[rev-vdW-DF2] 3R-tungsten disulfide, 2D sheet, thickness of 3 layers (remark: doubtful): E_vac − E_VBM = 5.30 eV [observed: WS2 (R3m): ionisation energy 5.74 eV (film, 1 layer)]
[PBE] LiBeP (lithium beryllium phosphide) [P4/nmm], (100) surface, slab thickness = 3.6 Å: E_vac − E_VBM = 4.11 eV
[PBE+D3(BJ)] WSSe [P-3m1], sheet, 4 layers: E_vac − E_VBM = 4.43 eV
[BLYP] rock-salt aluminum nitride, (110) surface, slab thickness = 10.0 Å: E_vac − E_VBM = 4.33 eV [observed: AlN (P63mc): ionisation energy 9.5 eV (air-exposed epitaxial film, unchanged after sputter and anneal, synchrotron ARUPS)]
[PBE] Hf2Zr2Se3S5, 2D sheet: E_vac − E_VBM = 5.98 eV
[PBE+D3(BJ)] indium antimonide, (110)-cut slab, ~12 Å thick, outermost Sb replaced by As: E_vac − E_VBM = 4.55 eV
[PBEsol+D3(BJ)] beta-silicon nitride [P6_3/m], (0001) surface, slab thickness = 7.3 Å: E_vac − E_VBM = 5.71 eV
[PBE] In2GaAs2Sb [Imm2], (010) surface, slab thickness = 19.6 Å: E_vac − E_VBM = 4.54 eV
[PBE] Cd4HgS5 [R3m], (11-20) surface, 8.4 Å film: E_vac − E_VBM = 5.91 eV
[PBE+D3(BJ)] WMoS4 (tungsten molybdenum sulfide) [Cm], 2D sheet, thickness 1 layer: E_vac − E_VBM = 5.78 eV
[r2SCAN] SnGeO4 [Cmmm], (010) surface, slab thickness = 9.8 Å: E_vac − E_VBM = 7.48 eV
[LDA] potassium triselenide [Cmc2_1], (110) surface, slab thickness = 17.9 Å: E_vac − E_VBM = 4.44 eV
[PBEsol] wurtzite indium nitride, (10-10) surface, slab thickness = 9.2 Å: E_vac − E_VBM = 5.18 eV
[PBEsol] MoSe2, neutral Se-on-Mo antisite in a sheet, 36-atom cell: E_vac − E_VBM = 5.03 eV
[PBE] hexagonal cadmium sulfide, (10-10) surface, slab thickness = 3.6 Å: E_vac − E_VBM = 5.68 eV [observed: CdS (P63mc): ionisation energy 7.21 eV]
[r2SCAN] BaMgSi (barium magnesium silicide) [P4/nmm], (100) surface, slab thickness = 4.6 Å: E_vac − E_VBM = 1.91 eV
[vdW-DF-cx] Cs2CdF4 (cesium cadmium fluoride) [I4/mmm], (001) surface, slab thickness = 22.3 Å: E_vac − E_VBM = 5.60 eV
[PBE+D3(BJ)] wurtzite GaP [P63mc], (11-20) surface, 7.7 Å film: E_vac − E_VBM = 5.53 eV [observed: GaP (F-43m): ionisation energy 6.01 eV]
[PBEsol] RbYS2 [R-3m], (11-20) surface, 4.1 Å film: E_vac − E_VBM = 5.14 eV
[HSE06@PBE] CdI2-type platinum dioxide, 2D sheet, thickness 1 layer: E_vac − E_VBM = 8.11 eV
[WC] Ge2SeS, 2D sheet: E_vac − E_VBM = 4.54 eV
[SCAN] Ga4AlP5 (gallium aluminum phosphide) [Imm2], (010) surface, slab thickness = 9.7 Å: E_vac − E_VBM = 5.74 eV
[PBE] LuInAsCl, neutral As(In) in a sheet, supercell size: 36 atoms (remark: doubtful): E_vac − E_VBM = 3.78 eV
[PBEsol] sodium hexafluorophosphate [Fm-3m], (001) surface, slab thickness = 11.7 Å: E_vac − E_VBM = 9.35 eV